Computed values

| crystal | symmetry | case | method | remark | result | observed |
|---|---|---|---|---|---|---|
| dimanganese trisulfide | No. 167 | at 3 GPa | DFT (r2SCAN) | - | density of states within about 0.2 eV of the Fermi level 0.430 states/eV per atom; largest spin moment on one atom 2.761 μB | - |
| hexagonal close-packed argon | - | - | PBEsol+D3(BJ) | - | energy relative to the fcc structure -0.01 meV/atom | - |
| Ga2TeS | R3m | -3% uniaxial strain along [1-100], other dimensions held | DFT (r2SCAN) | - | theoretical band gap 0.89 eV | - |
| α-cristobalite GeO2 | P41212 | +3.6% shear strain between [100] and [001] | MGGAC | - | theoretical smallest direct gap 4.755 eV | unstrained GeO2 (rutile, P42/mnm): band gap = 4.68 eV (10 K, optical absorption) |
| SnGeSi6 | No. 82 | +2.4% biaxial strain in the (100) plane | hybrid DFT (HSE06) | - | volume 22.6 Å³ per atom | - |
| KNaMnCl6 | No. 149 | - | DFT-PBEsol | - | shear modulus (Hill average) 4.52 GPa; Young's modulus (Hill average) 12.11 GPa; elastic constant C11 23.12 GPa; elastic constant C12 14.54 GPa; elastic constant C13 8.80 GPa; elastic constant C33 12.65 GPa | - |
| USbSe | No. 129 | - | PET-OMat-S (machine-learned potential) | - | formation energy -0.79 eV per atom | - |
| LaTiNi2Ge2 | No. 164 | +3% biaxial strain in the (0001) plane | SCAN | - | density of states within about 0.2 eV of the Fermi level 0.662 states/eV per atom | - |
| Na2PbSnO4 | No. 187 | - | DFT-PBEsol | - | density of states within about 0.2 eV of the Fermi level 0.106 states/eV per atom | - |
| triiodoborane | No. 176 | at 6 GPa | PET-OMat-S+D3(BJ) (machine-learned potential) | - | volume 27.8 Å³ per atom | BI3 (P63/m) at ambient pressure: volume = 38.48 Å³/atom (diffraction) |
| MnAg2Ga | No. 123 | on the lattice of MnCu2Ga | DFT-PBEsol | - | magnetic moment 0.00 μB per atom | - |
| Ni2Cu2Al3 | No. 107 | +2.4% biaxial strain in the (001) plane | DFT (r2SCAN) | - | lattice constant a 2.990 Å; lattice constant c 19.20 Å; density 6.296 g/cm³; mean distance to the nearest neighbour 2.491 Å; shortest distance from Al to its first shell of neighbours 2.436 Å; longest distance from Al to its first shell of neighbours 2.990 Å | - |
| ZrLiGe | No. 139 | - | SCAN | doubtful: it includes the strain energy of another functional's geometry | formation energy -0.66 eV per atom | - |
| Ni5Cu | No. 187 | +0.75% biaxial strain in the (0001) plane | DFT-PBEsol | - | strain normal to the (0001) plane -0.525 % | - |
| CuTa4W5 | P4/mmm | - | PBEsol+DMFT | - | largest lasting moment of a d shell in the paramagnet 0.009 μB; largest instantaneous moment of a d shell 0.518 μB; mass enhancement of the quasiparticles 1.001 | - |
| Ag3TeSe4 | Cmmm | -1% uniaxial strain along [001] | DFT (r2SCAN) | - | volume 22.0 Å³ per atom | - |
| Ta3As2 | No. 83 | - | DFT-PBEsol | - | volume 16.7 Å³ per atom | - |
| Ag3PS4 | Pmn21 | - | DFT-PBEsol | - | hole mass (harmonic mean over directions) 0.776 m_e | - |
| Mg2HgZnS4 | No. 160 | R3m order with 40% unlike pairs | PET-OMat-S (machine-learned potential) | - | energy relative to the R3m order with 20% unlike pairs 1.189 meV/atom | - |
| RaIrPdSe6 | No. 187 | - | DFT (r2SCAN) | doubtful: the cell's symmetry or starting geometry may have kept it from a lower structure | volume 27.9 Å³ per atom | - |
| HfSc2Pt2Ag3 | No. 38 | at 20 GPa | hybrid DFT (HSE06) | - | theoretical band gap 0.00 eV | - |
| EuCuSF | No. 129 | +1% uniaxial strain along [001] | PET-OMat-S (machine-learned potential) | - | volume 16.7 Å³ per atom | unstrained EuCuSF (P4/nmm): volume = 16.85 Å³/atom (diffraction) |
| In2Ga2PAs3 | No. 35 | P1 order with 67% unlike pairs | PET-MAD-S 1.6 (machine-learned potential) | - | energy relative to the Cmm2 order 0.047 meV/atom | - |
| NiMn2NbO6 | No. 1 | - | hybrid DFT (HSE06) | - | magnetic moment 0.10 μB per atom | - |